Computed values

C<sub>3</sub>Ge<sub>3</sub>PbSi<sub>5</sub> in P3m1 was studied in GFN1-xTB (tight binding), where its mean atomic volume equals 17.7 Å3/atom.
Experiment gives unstrained CoGeNa2O4 (Pc) a volume of 13.38 Å³/atom (diffraction). CoGeNa<sub>2</sub>O<sub>4</sub> in Pmn2<sub>1</sub> (-1% biaxial strain in the (100) plane) was studied in SevenNet-l3i5 (machine-learned potential), where its mean atomic volume equals 13.6 Å3/atom.
Experimentally, CaC2 (P-1) has a volume of 16.32 Å³/atom (diffraction). Within DFT (r2SCAN), CaC<sub>2</sub> (calcium carbide) in I4/mmm is found to have a mean atomic volume of 15.9 Å3/atom.
AlGa<sub>2</sub>P<sub>3</sub> in C222 (-3% biaxial strain in the (010) plane) was studied in GFN1-xTB (tight binding), where its mean atomic volume equals 21.4 Å3/atom.
Within PET-OMat-S (machine-learned potential), AsNa<sub>3</sub>Se<sub>4</sub> in P-42<sub>1</sub>c is found to have a mean atomic volume of 25.9 Å3/atom.
Within PET-OMAD-S (machine-learned potential), CuZr in Cm is found to have a mean atomic volume of 16.9 Å3/atom.
Within PBE+U, B<sub>2</sub>GdLuNi<sub>8</sub> in P6/mmm is found to have a mean atomic volume of 12.3 Å3/atom.
Measurements on unstrained PbTe (Fm-3m) find a volume of 33.73 Å³/atom (diffraction). rocksalt lead telluride in Fm-3m (-0.5% biaxial strain in the (110) plane) was studied in DFT (PBE), where its mean atomic volume equals 35.1 Å3/atom.
ZrWN2 in R-3m was studied in PET-OMat-S (machine-learned potential), where its mean atomic volume equals 11.1 Å3/atom.
Experimentally, PtSn2 (Fm-3m) has a volume of 22.25 Å³/atom (diffraction). fluorite-type PtSn<sub>2</sub> was studied in revPBE, where its mean atomic volume equals 23.9 Å3/atom.
AlAs<sub>5</sub>Ga<sub>7</sub>P<sub>3</sub> in Cm (-1.6% biaxial strain in the (001) plane) was studied in PET-OMAD-S+D3(BJ) (machine-learned potential), where its mean atomic volume equals 20.7 Å3/atom.
Li<sub>3</sub>PS<sub>4</sub> (lithium thiophosphate) in I-42m (+1.5% biaxial strain in the (110) plane) was studied in DFT (PBE), where its mean atomic volume equals 20.2 Å3/atom.
Within DFT (PBEsol), CaTa2Pb2 in P4/nmm is found to have a mean atomic volume of 24.5 Å3/atom.
Measurements on GeTe (Fm-3m) find a volume of 27.27 Å³/atom (diffraction). GeTe (germanium telluride) in F-43m was studied in DFT (r2SCAN), where its mean atomic volume equals 37.7 Å3/atom.
Within DFT (PBE), CsLiTe<sub>2</sub> in P6<sub>3</sub>/mmc (at 1.5 GPa) is found to have a mean atomic volume of 37.7 Å3/atom.
Ag2PbPI in P3m1 was studied in r²SCAN+rVV10, where its mean atomic volume equals 26.3 Å3/atom.
Measurements on unstrained FeNi (P4/mmm) find a volume of 11.49 Å³/atom (diffraction). FeNi in C2/m (-1.5% uniaxial strain along [010]) was studied in DFT (PBE), where its mean atomic volume equals 11.3 Å3/atom.
CoInMn in F-43m was studied in MACE-MPA-0 (machine-learned potential), where its mean atomic volume equals 18.8 Å3/atom.
As measured, Cs2SnI6 (Fm-3m) has a volume of 43.67 Å³/atom (293 K, diffraction). cesium tin(IV) iodide double perovskite was studied in DFT (PBE), where its mean atomic volume equals 44.8 Å3/atom.
AsGa<sub>6</sub>N<sub>5</sub> in P31m was studied in SevenNet-0 (machine-learned potential), where its mean atomic volume equals 13.5 Å3/atom.
Within Stillinger-Weber (force field), Cd<sub>2</sub>HgS<sub>5</sub>Zn<sub>2</sub> in Cm (+0.5% uniaxial strain along [010]) is found to have a mean atomic volume of 22.8 Å3/atom.
Within DFT (PBEsol), CuSScTe in Pmm2 (-1% uniaxial strain along [001]) is found to have a mean atomic volume of 20.6 Å3/atom.
Co<sub>3</sub>GeSi<sub>2</sub>Ti<sub>3</sub> in P-6 was studied in PET-OMat-S (machine-learned potential), where its mean atomic volume equals 13.2 Å3/atom.
Experimentally, MoN (P63mc) has a volume of 10.01 Å³/atom (diffraction). Within PBE+D3(BJ), delta-molybdenum mononitride in P6<sub>3</sub>mc is found to have a mean atomic volume of 9.9 Å3/atom.